r2SCAN run on orthorhombic Ni3Pt3TiHf [Fmmm, orthorhombic] (remark: doubtful: the average over energy may be far from the value at the Fermi level itself, and can even change the other way) finished: density of states within about 0.4 eV of the Fermi level = 0.459 states/eV per atom
r2SCAN run on monoclinic Sc6BSe5 [C2/m, monoclinic], neutral selenium vacancy (site 3 of 3), supercell of 36 atoms finished: mean outward shift of the defect site's first shell of neighbours = -0.006 Å, largest shift of a host atom = 0.040 Å
HSE06 run on tetragonal GaIn2P2Sb [I-4m2, tetragonal], (100) surface, 8.4 Å thick film finished: ionization potential = 4.89 eV
HISS run on monoclinic CuGeO3 [P21/c, monoclinic] finished: net moment = 0.20 μB per atom
HSE06 run on trirutile-type Ta2MgO6, copper on the magnesium site, 1 out of 4 (remark: doubtful) finished: computed widest gap near the Fermi level = 3.311 eV [observed: Ta2MgO6 (P42/mnm): optical gap = 4.28 eV (at an unstated temperature, from the absorption edge in transmission, on a single crystal)]
PBEsol run on tetragonal Pt3RhSr2Si4 [P-4m2, tetragonal], neutral rhodium interstitial, 30-atom supercell, elemental reference states finished: defect formation energy = 2.11 eV
PET-OMat-S (machine-learned potential) run on rhombohedral Ni4PdPt2 [R3m, rhombohedral], (11-20) surface, 6.6 Å thick film finished: surface energy = 2.02 J/m²
mBEEF run on Ni2Ge [P63/mmc], Zr substituting for Ni (14-fold site), 1 in 24 finished: density of states within about 0.4 eV of the Fermi level = 0.549 states/eV per atom